Computed values

rigid-ion Morse (force field) run on 2H-ScCuO2 [P63/mmc, #194], +1.2% shear strain between [1-100] and [11-20] finished: energy relative to the unstrained structure = 0.449 meV atom⁻¹, shear stress component = 0.942 GPa
SevenNet-l3i5 (machine-learned potential) run on Rh8Au [I4/mmm, #139] finished: atomic volume = 15 A^3/atom
MACE-MPA-0 (machine-learned potential) run on Na2Hg2CaBi2 [R-3m, #166], +2% biaxial strain in the (0001) plane, other dimensions held finished: energy relative to the unstrained structure = 4.377 meV atom⁻¹, average in-plane normal stress (+ tensile, − compressive) = 1.084 GPa
r²SCAN run on In2Al5P6As [R3m, #160], +0.75% biaxial strain in the (11-20) plane finished: calculated bandgap = 1.5 eV
r²SCAN run on Zr3GeP [Cmcm] finished: ΔHf = -1.1 eV atom⁻¹
GGA-PBEsol run on MnRh2Ga [Fm-3m, #225] finished: density of states within about 0.2 eV of the Fermi energy = 0.633 states/eV per atom, average electron speed at the Fermi level = 2.192 10⁵ m/s, spin polarisation in the vicinity of the Fermi level = 86.67 %, VRH shear modulus G = 99.00 GPa, polycrystalline Young's modulus (Hill) = 257.7 GPa, second-order elastic constant C11 = 306.5 GPa
DFT-LDA run on Cr2TaMoC4 [Pmm2, #25], -0.75% uniaxial strain along [010] finished: density of states within about 0.2 eV of the Fermi energy = 0.482 states/eV per atom
r2SCAN+D3(BJ) run on CH2ClI [Pna21, #33], at 4 GPa finished: length of lattice vector a = 7.683 Å, b = 3.879 Å, lattice constant c = 21.00 Å, crystal density = 3.745 g/cc, mean distance to the closest neighbouring atom = 1.429 Å, d_min(Cl–first shell) = 1.756 Å; vs expt.: CH2ClI (Pna21): a = 7.967, b = 4.87, c = 21.351 Å (180 K, diffraction, on the paper's own axes)
HSE run on RuCu2 [P-3m1, #164], on the lattice of NiCu2 finished: calculated bandgap = 0.0 eV
GGA-PBEsol run on W2CoPt2Ni [P4mm, #99] finished: atomic volume = 14 A^3/atom
GGA-PBEsol run on Lu9Al3O2 [P-3m1, #164], on the lattice of Sc9Al3O2 finished: mean distance to the closest neighbouring atom = 2.387 Å, mean radius of the first coordination shell around the lutetium site = 2.196 Å
r²SCAN run on FeCuGa2 [P4/mmm] (remark: doubtful: it relaxed to a cell whose proportions differ from the given one's by over 8%) finished: ΔHf = 0.0 eV atom⁻¹
GAM run on Pb3Hg5Se8 [P3m1, #156] (remark: doubtful: it includes the strain energy of another functional's geometry) finished: ΔHf = -0.1 eV atom⁻¹
GGA-PBEsol run on FeNi4Cd3 [P4/mmm], on the lattice of FeNi4Zn3 finished: calculated bandgap = 0.0 eV
SevenNet-0 (machine-learned potential) run on MnAg7 [I4/mmm, #139] (remark: doubtful) finished: B0 = 92 GPa
GGA-PBEsol run on Nb8Fe [Fmmm] (remark: without LO-TO splitting) finished: maximum zone-center phonon frequency (no LO-TO splitting) = 223 1/cm
HISS run on C22H14 [P-1, #2], at 1 GPa finished: calculated bandgap = 1.2 eV; vs expt.: C22H14 (P-1) at ambient pressure: optical gap = 1.78 eV (10 K, reflectance and transmission)
AM05 run on Li2CsICl2 [I-42m] (remark: doubtful: it includes the strain energy of another functional's geometry) finished: ΔHf = -1.6 eV atom⁻¹
r2SCAN-L run on HfTaSi2C4 [P3m1, #156] finished: power reflection coefficient at 589 nm = 29.42 %, optical constant n at 589 nm = 3.122, extinction coefficient at 589 nm = 0.839, optical constant n at 193 nm = 2.470, extinction coefficient at 193 nm = 2.333
PET-OMat-S+D3(BJ) (machine-learned potential) run on orthorhombic Ta3N5, +6.75% shear strain between [001] and [010] finished: energy relative to the unstrained structure = 21.89 meV atom⁻¹, shear stress component = 8.119 GPa
HSE12s run on rock-salt NpS, +0.8% biaxial strain in the (001) plane (remark: doubtful: the cells may be in different spin or electronic states, so their differences needn't come from the stated change) finished: magnetic moment = 2.1 μB per atom
HSE run on Sr6SbP5 [P31m, #157], on the lattice of Ca6SbP5 finished: mean distance to the closest neighbouring atom = 2.643 Å, average distance from the Sr site to its 6 nearest neighbors = 3.003 Å
HSE run on Be2HgSSe2 [Cmc21] finished: calculated minimum vertical band gap = 2.940 eV
GLLB-SC run on ordered CdBeSe0.5Te1.5 [P3m1, #156] finished: hole effective mass (harmonic mean over directions) = 0.341 m_0